With EAM (force field), we obtain for the Zr-Fe-Cu compound Zr3FeCu (space group No. 69) (remark: without LO-TO splitting) a highest Γ-point phonon frequency of 309 cm⁻¹.
Calculations on rock-salt InN with GFN1-xTB (tight binding) (remark: without LO-TO splitting) yield a highest Γ-point phonon frequency of 256 cm⁻¹. Experiment gives InN (F-43m) a highest zone-centre phonon of 457 cm⁻¹ (film, Raman scattering).
With r2SCAN, we obtain for the Co-Ni-Ga compound CoNi2Ga (space group No. 123) (biaxial ε_∥ = -3%, (001) plane) (remark: without LO-TO splitting) a highest Γ-point phonon frequency of 301 cm⁻¹.
With MACE-MPA-0 (machine-learned potential), we obtain for strontium platinum oxide (Sr2PtO4) (space group No. 65) (remark: without LO-TO splitting) a highest Γ-point phonon frequency of 495 cm⁻¹.
With HSE06, we obtain for the W-Rh compound WRh (space group No. 51) (remark: without LO-TO splitting) a highest Γ-point phonon frequency of 238 cm⁻¹.
Calculations on magnesium titanium oxide (Mg6TiO8) (space group No. 225) (-1% axial strain in the [001] direction) with CAM-B3LYP (remark: without LO-TO splitting) yield a highest Γ-point phonon frequency of 704 cm⁻¹.
Calculations on Sn4AlC2Se (space group No. 187) with PET-MAD-S 1.6 (machine-learned potential) (remark: without LO-TO splitting) yield a highest Γ-point phonon frequency of 269 cm⁻¹.
With vdW-DF2, we obtain for HfSiC2 (space group No. 115) (remark: without LO-TO splitting) a highest Γ-point phonon frequency of 714 cm⁻¹.
Calculations on Ta4RhSi (space group I422) with r2SCAN (remark: without LO-TO splitting) yield a highest Γ-point phonon frequency of 401 cm⁻¹.
Calculations on strontium niobium oxide (SrNb2O6) (space group No. 162) with SevenNet-0 (machine-learned potential) (remark: without LO-TO splitting) yield a highest Γ-point phonon frequency of 708 cm⁻¹.
Calculations on B2 RuGa (biaxial ε_∥ = -1.5%, (001) plane) with PBEsol (remark: without LO-TO splitting) yield a highest Γ-point phonon frequency of 235 cm⁻¹.
With PBE0, we obtain for lithium rhenium oxide (LiReO4) (space group No. 110) (remark: without LO-TO splitting) a highest Γ-point phonon frequency of 1055 cm⁻¹.
Calculations on the Nb-Pt compound NbPt (space group No. 166) with PET-OMAD-S (machine-learned potential) (remark: without LO-TO splitting) yield a highest Γ-point phonon frequency of 172 cm⁻¹.
Calculations on Zr2Mn (space group I4/mmm) with LDA (remark: without LO-TO splitting) yield a highest Γ-point phonon frequency of 218 cm⁻¹.
With HSE06, we obtain for LaWO4 (space group Cmmm) (remark: without LO-TO splitting) a highest Γ-point phonon frequency of 812 cm⁻¹.
Calculations on C22H18Cl2N2Pd (space group No. 2) with SevenNet-l3i5+D3(BJ) (machine-learned potential) (remark: without LO-TO splitting) yield a highest Γ-point phonon frequency of 3200 cm⁻¹.
Calculations on KSrCO3F (space group No. 187) (-3% (0001) biaxial strain, out-of-plane dimension fixed) with PBEsol (remark: without LO-TO splitting) yield a highest Γ-point phonon frequency of 1453 cm⁻¹.
With r2SCAN, we obtain for hexagonal close-packed Ru (remark: without LO-TO splitting) a highest Γ-point phonon frequency of 259 cm⁻¹.
With r2SCAN, we obtain for zinc-blende AlAs (space group F-43m) (remark: without LO-TO splitting) a highest Γ-point phonon frequency of 358 cm⁻¹. Experiment gives it a highest zone-centre phonon of 363 cm⁻¹ (zinc blende, Raman).
Calculations on magnesium cadmium oxide (Mg2Cd5O7) (space group No. 44) with PET-OMat-S (machine-learned potential) (remark: without LO-TO splitting) yield a highest Γ-point phonon frequency of 543 cm⁻¹.
Calculations on Ti3Pd2NiGa2Al (space group Amm2) with SevenNet-0 (machine-learned potential) (remark: doubtful: it relaxed to a cell whose proportions differ from the given one's by over 8%; without LO-TO splitting) yield a highest Γ-point phonon frequency of 289 cm⁻¹.
With HSE06+D3(BJ), we obtain for C2H2N2S2 (space group Pbca) (at 3 GPa) (remark: doubtful: the cells may differ in a second way, such as a distortion that only some of them made, so their differences needn't come from the stated change; without LO-TO splitting) a highest Γ-point phonon frequency of 3237 cm⁻¹.
Calculations on scandium manganese tin nitride (ScMnSnN) (space group No. 187) with MACE-MPA-0 (machine-learned potential) (remark: without LO-TO splitting) yield a highest Γ-point phonon frequency of 401 cm⁻¹.
Calculations on C3H6Cl6Si3 (space group No. 2) (at 0.5 GPa) with r2SCAN+D3(BJ) (remark: without LO-TO splitting) yield a highest Γ-point phonon frequency of 3112 cm⁻¹.
With PBEsol, we obtain for Ga3AlBN5 (space group R3m) (remark: without LO-TO splitting) a highest Γ-point phonon frequency of 1094 cm⁻¹.
With PET-OMat-S (machine-learned potential), we obtain for the La-Cu compound La3Cu (space group No. 44) (remark: without LO-TO splitting) a highest Γ-point phonon frequency of 112 cm⁻¹.
With r2SCAN, we obtain for ScPo (space group No. 194) (remark: without LO-TO splitting) a highest Γ-point phonon frequency of 179 cm⁻¹.
Calculations on Mo4IrRhNi2 (space group P4/mmm) with PET-OMat-S (machine-learned potential) (remark: without LO-TO splitting) yield a highest Γ-point phonon frequency of 228 cm⁻¹.
With PET-OMat-S (machine-learned potential), we obtain for the La-In-Pb compound La6InPb2 (space group No. 189) (remark: without LO-TO splitting) a highest Γ-point phonon frequency of 131 cm⁻¹.
Calculations on InAl5PAs5 (space group No. 156) with GFN1-xTB (tight binding) (remark: without LO-TO splitting) yield a highest Γ-point phonon frequency of 386 cm⁻¹.
With SevenNet-0 (machine-learned potential), we obtain for La6Co2Pd (space group P-31m) (remark: doubtful: it relaxed to a cell whose proportions differ from the given one's by over 8%; without LO-TO splitting) a highest Γ-point phonon frequency of 111 cm⁻¹.
With r2SCAN, we obtain for the Hf-Au-Cd compound HfAu4Cd (space group No. 12) (remark: without LO-TO splitting) a highest Γ-point phonon frequency of 154 cm⁻¹.